Calculated properties

Compound  Symmetry  System  Theory  Remark  Volume per atom [Å³ per atom]  experimental value
lead monotelluride (PbTe)  P6_3/mmc  -  PET-OMAD-S (machine-learned potential)  -  41.4  PbTe (Fm-3m): volume 33.73 Å³/atom (diffraction)
CuAu-ordered In0.5Ga0.5P  P-4m2  -  DFT (LDA)  -  22.2  -
TiTaSi4  F222  -  PET-OMat-S (machine-learned potential)  -  14.4  -
CrSBr  Pmmn  +1.6% uniaxial strain along [001]  DFT (LDA)  -  21.2  -
zirconium(IV) bromide (ZrBr4)  P2/c  -1.5% biaxial strain parallel to (001)  rev-vdW-DF2  -  31.7  -
Ba2ZrPbO6  P4/mmm  -1.5% uniaxial strain along [001]  DFT (PBEsol)  -  15.0  -
ordered Sn0.5Si0.5O2  Pnc2  -  DFT (r2SCAN)  -  9.8  -
dimanganese antimonide (Mn2Sb)  P4/nmm  -  DFT (PBEsol)  not the ground state  15.6  volume 18.17 Å³/atom (diffraction)
PtCoO2 delafossite  -  -  SevenNet-l3i5 (machine-learned potential)  -  10.6  -
α-Sn  Fd-3m  -  SevenNet-0 (machine-learned potential)  -  36.6  volume 34.19 Å³/atom (diffraction)
HgTe  P3221  +1.5% biaxial strain in the (0001) plane  DFT (PBEsol)  -  30.3  unstrained HgTe (F-43m): volume 34.01 Å³/atom (diffraction)
tetragonal barium titanium oxide  -  -  DFT (PBEsol)  -  12.8  volume 12.86 Å³/atom (diffraction)
ordered Hf0.75Ti0.25N  Pm-3m  -  PET-OMAD-S (machine-learned potential)  -  10.9  -
M'-type yttrium orthotantalate  -  +2% biaxial strain parallel to (010)  PET-OMat-S (machine-learned potential)  -  12.8  unstrained YTaO4 (P2/c): volume 12.22 Å³/atom (diffraction)
ordered GaTe0.5Se0.5  P3m1  -0.8% biaxial strain parallel to (0001)  PET-OMat-S+D3(BJ) (machine-learned potential)  -  26.8  -
intermetallic Pt3Al  Pm-3m  -1.6% biaxial strain parallel to (001)  PET-OMat-S (machine-learned potential)  -  14.8  -
titanium monoarsenide (TiAs)  P6_3/mmc  +1% biaxial strain parallel to (0001)  DFT (PBE)  -  17.6  -
hafnium tantalum molybdenum carbide HfTa2MoC4  R3m  -  DFT (PBEsol)  -  11.0  -
barium zirconium titanium oxide Ba3ZrTi2O9  Pmm2  at a pressure of 6 GPa  rigid-ion Morse (force field)  doubtful  13.1  -
wurtzite gallium mononitride  P6_3mc  -0.75% biaxial strain parallel to (0001)  Tersoff (force field)  -  11.3  unstrained GaN (P63mc): volume 11.52 Å³/atom (diffraction)
GeScInSe4  I-4m2  +3% biaxial strain parallel to (001)  revPBE  -  27.4  -
rock-salt NaF  Fm-3m  at 3 GPa  MACE-MPA-0 (machine-learned potential)  -  12.3  NaF (Fm-3m) at ambient pressure: volume 12.44 Å³/atom (303 K, diffraction)
hafnium tin platinum selenide HfSn2PtSe8  C2/m  -  DFT (r2SCAN)  -  26.0  -
intermetallic MgSc  R-3m  -  PET-OMat-S (machine-learned potential)  -  24.0  -
hafnium molybdenum oxide HfMoO5  Pmn2_1  at a pressure of 4 GPa  PET-OMAD-S (machine-learned potential)  -  13.7  -
RuIrCu6Al8  Cmmm  -0.5% uniaxial strain along [100]  DFT (PBE)  -  13.4  -
AgSbOTe  P3m1  at 6 GPa  PBE+D3(BJ)  -  18.8  -
GaSb  I-4m2  -  RPBE  -  25.5  -
antimony tritelluride (Sb2Te3)  R-3m  -  PBE+D3  -  33.1  volume 31.97 Å³/atom (302 K, diffraction)
ordered In0.5Al0.5P0.75As0.25  R3m  -  GFN1-xTB (tight binding)  -  23.7  -
Mn7FeNi8  Fmmm  +0.5% uniaxial strain along [100]  PET-OMat-S (machine-learned potential)  doubtful  12.3  -
ordered CoNiSi0.5Ge0.5  Pm  -0.75% [001] uniaxial strain  DFT (PBE)  -  11.3  -